DFT results

DFT (r2SCAN) run on SnNaN (P6_3mc, no. 186) finished: volume per atom = 17.6 A^3/atom [observed: volume = 17.44 Å³/atom (220 K, diffraction)]
hybrid DFT (HSE06) run on perovskite VTbO3 (Pnma, no. 62) finished: volume per atom = 11.3 A^3/atom
r2SCAN+rVV10 run on zirconium trichloride (C2/m, no. 12) finished: volume per atom = 25.5 A^3/atom
r2SCAN+rVV10 run on Ca2SrCl6 (C2/c, no. 15) finished: volume per atom = 25.8 A^3/atom
r2SCAN+rVV10 run on ZnLiCsS2 (P4_222, no. 93) finished: volume per atom = 23.1 A^3/atom
DFT (r2SCAN) run on B2 ZnPd (Pm-3m, no. 221), nonmagnetic calculation finished: volume per atom = 13.9 A^3/atom [observed: ZnPd (P4/mmm): volume = 14.06 Å³/atom (diffraction)]
DFT (r2SCAN) run on Ca6Co9Ni4Pb (I4/mcm) finished: volume per atom = 18.4 A^3/atom
DFT (r2SCAN) run on BaSi2B2O8 (P-3, no. 147) finished: volume per atom = 12.2 A^3/atom [observed: BaSi2B2O8 (Pnma): volume = 11.57 Å³/atom (diffraction)]
DFT (LDA) run on Pb3Rh (I-42m, no. 121) finished: volume per atom = 23.1 A^3/atom
DFT (r2SCAN) run on IrCr3O8 (Cmmm, no. 65) finished: volume per atom = 9.8 A^3/atom
DFT (r2SCAN) run on Li4Ga2GeAs2 (I-4m2) finished: volume per atom = 17.7 A^3/atom
r2SCAN+D4 run on Li6AsI3 (P6_3mc, no. 186) finished: volume per atom = 25.9 A^3/atom
r2SCAN+rVV10 run on MgNi(OH)6 (R3) finished: volume per atom = 7.0 A^3/atom
DFT (r2SCAN) run on wurtz-stannite SnCdLi2S4 finished: volume per atom = 22.8 A^3/atom [observed: volume = 22.48 Å³/atom (296 K, diffraction)]
DFT-PBEsol run on lithium orthothiostannate (P4_2/nmc, no. 137) finished: volume per atom = 20.3 A^3/atom
r2SCAN+U run on MnNiAc2O6 (P-3m1, no. 164) finished: volume per atom = 12.2 A^3/atom
DFT (r2SCAN) run on Ba2Pt9Ag2Zn6 (R-3m) finished: volume per atom = 17.7 A^3/atom
r2SCAN+U run on VBa3O5 (I4/mcm, no. 140) finished: volume per atom = 17.4 A^3/atom
DFT (r2SCAN) run on Y3Co8 (Im-3m) finished: volume per atom = 15.3 A^3/atom
DFT (r2SCAN) run on Co4LuB4 (P4_2/nmc, no. 137) finished: volume per atom = 9.4 A^3/atom
r2SCAN+U run on CrCu3F12 (R-3, no. 148) finished: volume per atom = 11.7 A^3/atom
DFT (r2SCAN) run on Pb4Pd3Cs2 (R-3m, no. 166) finished: volume per atom = 34.8 A^3/atom
r2SCAN+rVV10 run on Tl2AgTaS4 (C2/c) finished: volume per atom = 26.7 A^3/atom [observed: Tl2AgTaS4 (P21/c): volume = 25.83 Å³/atom (diffraction)]
DFT (r2SCAN) run on SnAu2K2 (Fdd2, no. 43) finished: volume per atom = 31.1 A^3/atom